[DFT (r2SCAN)] cubic Co2VAl (Fm-3m): calculated bandgap energy = 0.0 eV
[r²SCAN+rVV10] monoclinic Pb2BiAsTe2 (C2/c): calculated bandgap energy = 0.0 eV
[TASK] triclinic TmMoO4 (P-1) (remark: 4f levels left out): calculated bandgap energy = 1.2 eV
[DD-RSH-CAM with spin-orbit coupling] orthorhombic Rb2AgVSe4 (Fddd): calculated bandgap energy = 2.7 eV
[hybrid DFT (HSE06)] K3In2Te4 (P1): calculated bandgap energy = 1.7 eV
[hybrid DFT (HSE06)] SnTe (Pnma): calculated bandgap energy = 0.3 eV; vs measured: SnTe (Fm-3m): band gap = 0.3 eV (0 K)
[DFT (r2SCAN)] tetragonal Hf6Nb30C36O (P-4m2), spin-paired calculation: calculated bandgap energy = 0.0 eV
[r²SCAN+rVV10] Bi3In3Se8 (R-3m): calculated bandgap energy = 0.0 eV
[hybrid DFT (HSE06)] tetragonal CdZnS2 (P-4m2): calculated bandgap energy = 2.5 eV
[r²SCAN+U] double perovskite Ca2FeWO6: calculated bandgap energy = 1.8 eV
[hybrid DFT (HSE06)] orthorhombic barium zinc fluoride (BaZnF4) (Cmc21): calculated bandgap energy = 7.0 eV
[DD-r²SCANH with spin-orbit coupling] hexagonal Bi2Ge3O9 (P63/m): calculated bandgap energy = 5.6 eV
[GW (G₀W₀@r²SCAN)] monoclinic GaAl2N3 (Cm), start: r²SCAN: calculated bandgap energy = 5.2 eV; vs measured: GaAl2N3 (alloy, P63mc): band gap = 4.87 eV (film, optical transmittance and reflectance)
[hybrid DFT (HSE06)] MgZn2Te3 (Cc): calculated bandgap energy = 2.5 eV
[hybrid DFT (HSE06)] orthorhombic DyAsTe (Pnma) (remark: 4f levels left out): calculated bandgap energy = 0.5 eV
[hybrid DFT (HSE06)] hexagonal K3ScSi2O7 (P63/mmc): calculated bandgap energy = 5.3 eV